formula & space group & case & measured & theory & remark & result \\
\hline
YAB (YAl3(BO3)4) & R32 & - & optical gap 7.29 eV (vacuum-ultraviolet transmission cutoff) & LDA & - & calculated Eg (direct) 5.48 eV \\
ErAu2 & I4/mmm & - & volume 19.94 Å³/atom (diffraction) & OFR2 & - & mean atomic volume 19.8 Å3/atom \\
Re2O7 & P212121 & - & volume 14.38 Å³/atom (diffraction) & r2SCAN+D3 & D3 may have made this false & mean atomic volume 14.1 Å3/atom \\
Y2Fe14B & P4_2/mnm & - & volume 13.54 Å³/atom (diffraction) & B3LYP & - & mean atomic volume 14.3 Å3/atom \\
body-centered cubic V & - & - & a = 3.02 Å (cubic) & r2SCAN+D3 & - & lattice parameter a 2.962 Å \\
LiBO2 & P21/c & - & volume 9.26 Å³/atom (diffraction) & PBE0 & - & mean atomic volume 9.5 Å3/atom \\
LiYbW2O8 & P2/c & - & - & r2SCAN0 & - & magnetic moment per atom 0.08 Bohr magnetons per atom \\
orthorhombic perovskite TbScO3 & - & - & a = 5.73, b = 7.916, c = 5.464 Å (orthorhombic perovskite, Pnma setting, powder X-ray diffraction, on the paper's own axes) & r2SCANh & - & lattice parameter a 5.715 Å; cell parameter along the b axis 7.902 Å; length of lattice vector c 5.426 Å \\
cubic Li2S & - & - & formation enthalpy -441.4 kJ/mol (298.15 K) & vdW-DF3-opt2 & - & formation enthalpy -1.43 eV per atom \\
SnNb2O6 & C2/c & - & - & RPBE & - & formation enthalpy -2.22 eV per atom \\
defect chalcopyrite HgIn2Te4 & I-4 & on the r2SCAN+rVV10 structure & band gap 0.86 eV & LC-ωPBE & - & calculated band gap Eg 5.46 eV \\
Cs3Sb2Br9 & P-3m1 & - & - & r2SCAN+rVV10 & - & formation enthalpy -1.35 eV per atom \\
cubic NaClO3 & - & - & formation enthalpy -365.8 kJ/mol (298 K) & MACE-MPA-0 (a learned potential that was trained on PBE), at its own relaxed structure and not DFT's & - & formation enthalpy -0.61 eV per atom \\
ZrW2O8 & P2_13 & at the r²SCAN equilibrium geometry & band gap 4.0 eV & r2SCANh & - & calculated band gap Eg 5.00 eV \\
rhodochrosite (MnCO3) & R-3c & - & volume 10.29 Å³/atom (295 K, diffraction) & r2SCAN+U, at 300 K with vibrations & - & mean atomic volume 10.5 Å3/atom \\
alpha-Bi2O3 & - & - & Debye temperature 316 K (α) & optB86b-vdW & - & longitudinal sound speed cl 3.41 km s⁻¹; transverse elastic wave velocity 1.85 km s⁻¹; Debye temperature 238 K \\
Cs3Cu2I5 & Pnma & - & volume 42.57 Å³/atom (diffraction) & revPBE & it relaxed far from the starting structure & mean atomic volume 51.9 Å3/atom \\
KFeO2 & Pbca & - & - & r2SCAN & in its own antiferromagnetic order & magnetic moment per atom 0.00 Bohr magnetons per atom \\
orthorhombic PdS2 & Pbca & - & volume 18.99 Å³/atom (diffraction) & MACE-MPA-0 (a learned potential that was trained on PBE), at its own relaxed structure and not DFT's & - & mean atomic volume 22.7 Å3/atom \\
rocksalt KBr & Fm-3m & - & volume 35.94 Å³/atom (diffraction) & PBE0 & - & mean atomic volume 37.0 Å3/atom \\
URu2Si2 & I4/mmm & - & ordered moment 0.03 μB (for U, low temperature ordered moment) & BEEF-vdW & - & spin magnetic moment μS on the uranium atom 2.14 μ_B \\
HfAu2 & I4/mmm & - & - & PBE & - & magnetic moment per atom 0.00 Bohr magnetons per atom \\
α-MoSi2 & I4/mmm & - & C33 514 GPa (C11b, single crystal, 0 K values), C44 207 GPa (C11b, single crystal, 0 K values), C66 193.6 GPa & vdW-DF-cx & - & elastic stiffness c33 510 GPa; elastic stiffness c44 200 GPa; elastic stiffness c66 198 GPa \\
monoclinic ZnWO4 & - & - & volume 11.07 Å³/atom (293 K, diffraction) & HSE06 & - & mean atomic volume 11.1 Å3/atom \\